DFT results

DFT (r2SCAN) gives rock-salt ZrN (Fm-3m, no. 225) a mean atomic volume of 12 Å³ per atom. In experiments on it, the volume is 11.99 Å³/atom (diffraction). DFT-PBEsol gives NiPdAl intermetallic (P4/nbm, no. 125) (2/2 superlattice) a mean atomic volume of 13 Å³ per atom. MACE-MPA-0 (machine-learned potential) gives 2H-AuAlO2 (P63/mmc, no. 194) a mean atomic volume of 11 Å³ per atom. LAK predicts that YCoFeSiGe (P-4m2, no. 115) (1/1 superlattice) has a mean atomic volume of 16 Å³ per atom. DFT (LDA) gives hcp Ag a mean atomic volume of 16 Å³ per atom. Experimentally, Ag (P63/mmc) has a volume of 17.81 Å³/atom (diffraction). DFT-PBEsol gives silver cadmium indium sulfide (AgCdInS3) (Cm, no. 8) a mean atomic volume of 24 Å³ per atom. DFT (r2SCAN) gives La2CoNiCu2Si4 (P4mm) (1 + 1 superlattice) a mean atomic volume of 16 Å³ per atom. hybrid DFT (HSE06) predicts that NiPdSi (P4/nmm) has a mean atomic volume of 12 Å³ per atom. DFT (r2SCAN) predicts that Au8CuAgIn2 intermetallic (Pmmm, no. 47) (1/1 superlattice) has a mean atomic volume of 18 Å³ per atom. DFT-PBEsol predicts that CuNi (P-6m2) (3 + 3 superlattice) has a mean atomic volume of 11 Å³ per atom. PET-OMat-S (machine-learned potential) gives Sr2MgH6 (P-3m1) a mean atomic volume of 12 Å³ per atom. DFT (r2SCAN) gives TaNbPd intermetallic (P4/nbm, no. 125) (2/2 superlattice) a mean atomic volume of 17 Å³ per atom. PET-MAD-S 1.6 (machine-learned potential) predicts that LaCuAuGaGe (Imm2) (1 + 1 superlattice) has a mean atomic volume of 19 Å³ per atom. hybrid DFT (HSE06) gives Hg2Mg4S2Te3Se (Cm) a mean atomic volume of 29 Å³ per atom. hybrid DFT (HSE06) gives MoPd2 intermetallic (I4/mmm, no. 139) a mean atomic volume of 15 Å³ per atom. MACE-MPA-0 (machine-learned potential) predicts that GeSnC (I41md, no. 109) has a mean atomic volume of 18 Å³ per atom. DFT (r2SCAN) predicts that titanium molybdenum magnesium carbide (TiMoMgC) (P63mc, no. 186) has a mean atomic volume of 15 Å³ per atom. MACE-MPA-0 (machine-learned potential) gives Nb4Cr2IrRh (P4/mmm) (2 + 2 superlattice) a mean atomic volume of 16 Å³ per atom. SevenNet-l3i5 (machine-learned potential) gives barium lead bromide (BaPbBr) (R-3m, no. 166) a mean atomic volume of 40 Å³ per atom. hybrid DFT (HSE06) gives Pd3Pt3Cu4 intermetallic (P2/m, no. 10) (1/1 superlattice) a mean atomic volume of 14 Å³ per atom. hybrid DFT (HSE06) gives Ba3SSe2 (P-3m1, no. 164) a mean atomic volume of 35 Å³ per atom. DFT-PBEsol predicts that calcium rhodium oxide (CaRhO) (P42/mmc, no. 131) has a mean atomic volume of 15 Å³ per atom. DFT (r2SCAN) gives WV4Al (F-43m) a mean atomic volume of 14 Å³ per atom. DFT (r2SCAN) gives Ba4Sb2Sn2AsP (Pm, no. 6) (1/1 superlattice) a mean atomic volume of 39 Å³ per atom.